monoclinic Sr2RuFeO6 in #12, under uniaxial strain of +0.5% in the [100] direction by HSE06 -> lattice constant b 5.525 Å, lattice constant c 5.567 Å, density 5.903 g/cm³, mean distance to the nearest neighbour 2.068 Å, shortest distance from O to its first shell of neighbours 1.937 Å, longest distance from O to its first shell of neighbours 2.004 Å
C8H18N2O4 in C2/m by r²SCAN+D3(BJ) (remark: doubtful: two programs disagree under rVV10) -> lattice constant b 6.847 Å [lab value: a = 13.17, b = 7.182, c = 5.798 Å (single crystal, 298 K, single-crystal X-ray diffraction, on the paper's own axes)]
triclinic C18H14O2S2 in #2 by r²SCAN+D3(BJ) -> lattice constant b 9.832 Å, lattice constant c 10.66 Å, density 1.476 g/cm³, mean distance to the nearest neighbour 1.166 Å, shortest distance from H to its first shell of neighbours 1.082 Å, longest distance from H to its first shell of neighbours 1.112 Å
monoclinic C5H12N2S in #14, under 2 GPa pressure by r²SCAN+D3(BJ) -> lattice constant b 9.447 Å, lattice constant c 7.589 Å, density 1.419 g/cm³, mean distance to the nearest neighbour 1.119 Å, shortest distance from N to its first shell of neighbours 1.022 Å, longest distance from N to its first shell of neighbours 1.023 Å
orthorhombic Pu in #70 by r2SCAN -> lattice constant b 5.575 Å, density 23.45 g/cm³, mean distance to the nearest neighbour 2.388 Å, shortest distance from Pu to its first shell of neighbours 2.388 Å, longest distance from Pu to its first shell of neighbours 2.388 Å [lab value: density = 17.14 g/cm³ (γ, face-centered orthorhombic)]
triclinic C7H7ClO4 in #2 by r²SCAN+D3(BJ) -> lattice constant b 8.103 Å, lattice constant c 12.96 Å, density 1.671 g/cm³, mean distance to the nearest neighbour 1.147 Å, shortest distance from H to its first shell of neighbours 0.973 Å, longest distance from H to its first shell of neighbours 1.083 Å [lab value: a = 3.729, b = 8.243, c = 13.056 Å (single crystal, 120 K, single-crystal diffraction, on the paper's own axes)]
orthorhombic Au5Co in #65, treated as non-magnetic by PBEsol -> lattice constant b 12.09 Å, lattice constant c 3.879 Å, density 18.16 g/cm³, mean distance to the nearest neighbour 2.751 Å
triclinic PdO2F5 in #1, under 1.5 GPa pressure by r²SCAN+D3(BJ) (remark: doubtful: two programs disagree under rev-vdW-DF2) -> lattice constant b 4.686 Å, shortest distance from O to its first shell of neighbours 1.164 Å, longest distance from O to its first shell of neighbours 1.164 Å